ordered Cd0.5Mg0.5S0.5Te0.5 (Pmm2) was studied in DFT (r2SCAN), where its V/N equals 28.8 A^3/atom.

As measured, NaO3 (Imm2) at ambient pressure has a volume of 13.33 Å³/atom (diffraction). Within optB88-vdW, NaO3 (P21) (at 10 GPa) (remark: doubtful: the cells may differ in a second way, such as a distortion that only some of them made, so their differences needn't come from the stated change) is found to have a V/N of 10.1 A^3/atom.